orthorhombic PdSi2 in No. 58 was studied in r²SCAN+rVV10, where its formation energy per atom equals -0.2 eV/atom.
Within WC, rhombohedral LiScAlBiO6 in No. 146 is found to have a hole effective mass mh* harmonically averaged over directions of 3.643 m_e and a LiSc2BiO6–LiAl2BiO6 mixing energy (R3 endmembers as reference) of 17.17 meV atom⁻¹.
Within HSE06 hybrid DFT, trigonal In4Bi in No. 164 (uniaxial strain ε = +0.8% along [1-100]) is found to have a mean atomic volume of 28 A^3/atom.
Within vdW-DF-cx, monoclinic SrCaY2Au4Zn4 in No. 12 (under biaxial strain of -1.2% in the (001) plane) is found to have a calculated band-gap energy of 0.0 eV.
Within HSE03, monoclinic Pb3ZnSTe2Se in No. 6 is found to have a calculated band-gap energy of 1.1 eV.
Within HSE06 hybrid DFT, trigonal Zr2S3Te in No. 156 (under biaxial strain of +0.5% in the (0001) plane) is found to have a N(E) within ~0.2 eV of EF of 0.127 states/eV per atom.
Within WC, V4WAl in P4/mmm is found to have a N(E) within ~0.4 eV of EF of 0.983 states/eV per atom.
tetragonal AuCuSn in No. 139 was studied in DFT-LDA, where its N(E) within ~0.2 eV of EF equals 0.285 states/eV per atom.
tetragonal RhSn2 in No. 140 (under biaxial strain of -1% in the (001) plane) was studied in MACE-MPA-0 (machine-learned potential) (remark: without LO-TO splitting), where its highest-frequency Γ mode without LO–TO splitting equals 167 cm^-1.
Within GGA-PBEsol, monoclinic AgAl4 in No. 12 (in the AgZn4 lattice) is found to have a λ of 0.319 and an electronic mean free path at T = 300 K of 18.86 nm.
TaNb3C4 in Pm-3m was studied in PBEsol+DMFT, where its maximum long-time d-shell magnetic moment in the paramagnetic phase equals 0.029 Bohr magnetons, its maximum instantaneous local moment of a d shell equals 1.652 Bohr magnetons and its mass enhancement factor equals 1.047.
Experiment gives unstrained SiC (3-layer polytype, F-43m) a highest zone-centre phonon of 795 cm⁻¹ (Raman). Within r2SCAN meta-GGA, tetragonal carborundum (SiC) in No. 136 (uniaxial strain ε = -1% along [100]) (remark: without LO-TO splitting) is found to have a highest-frequency Γ mode without LO–TO splitting of 933 cm^-1.
Within HSE06 hybrid DFT, trigonal EuSn2 in No. 164 (remark: doubtful: it relaxed to a cell whose proportions differ from the given one's by over 8%) is found to have a N(E) within ~0.4 eV of EF of 0.101 states/eV per atom, a degree of spin polarisation around EF of 29.43 %, a highest zone-center phonon frequency of the computed cell of 164.3 cm^-1 and a maximum local spin moment of 7.002 Bohr magnetons.
thortveitite-type Sc2Ge2O7 in C2/m (+0.75% biaxial strain in the (100) plane) was studied in MACE-MPA-0+D3(BJ) (machine-learned potential), where its E_strained − E_unstrained equals 0.864 meV atom⁻¹ and its direction-averaged in-plane stress σip (positive for tension) equals 1.455 GPa.
monoclinic Ga4BNP4 in No. 8 was studied in PET-OMAD-S (machine-learned potential), where its mean atomic volume equals 16 A^3/atom.
Within MACE-MPA-0 (machine-learned potential), orthorhombic CdBe3S3Se in No. 25 (under uniaxial strain of +3% in the [100] direction, other dimensions fixed) is found to have an E_strained − E_unstrained of 6.294 meV atom⁻¹ and an applied uniaxial stress (σ > 0 for tension) of 3.712 GPa.
tetragonal HfTi2GaB in No. 123 was studied in GGA-PBEsol, where its bulk modulus equals 137 GPa.
Within r2SCAN meta-GGA, tetragonal Ta2NbRu in No. 123 (under biaxial strain of -2.25% in the (100) plane, other dimensions fixed) is found to have a N(E) within ~0.2 eV of EF of 0.466 states/eV per atom, a ⟨vF⟩ of 5.922 10⁵ m/s, an E_strained − E_unstrained of 28.68 meV atom⁻¹ and a direction-averaged in-plane stress σip (positive for tension) of -12.94 GPa.
La3Mg2Ga in P-3m1 was studied in HSE06 hybrid DFT, where its mean atomic volume equals 30 A^3/atom.
Within HSE06 hybrid DFT, Cd2C3 in C2/m is found to have a calculated band-gap energy of 1.0 eV.
Hf3NbC4 in P4/mmm (on the lattice of Hf3ZrC4) was studied in PBEsol+DMFT, where its maximum long-time d-shell magnetic moment in the paramagnetic phase equals 0.039 Bohr magnetons, its maximum instantaneous local moment of a d shell equals 1.646 Bohr magnetons and its mass enhancement factor equals 1.022.
Within DD-RSH-CAM, orthorhombic BAlAs2 in No. 25 (under biaxial strain of +1.5% in the (001) plane) is found to have a calculated min. direct gap of 0.872 eV.
Within DFT-LDA, MgZnSSe in R3m (+3% biaxial strain in the (10-10) plane) is found to have an E_strained − E_unstrained of 12.38 meV atom⁻¹ and a direction-averaged in-plane stress σip (positive for tension) of 2.961 GPa.
Within r2SCAN meta-GGA, monoclinic YGaSe2 in No. 6 is found to have an average electron effective mass of 0.45 m_e.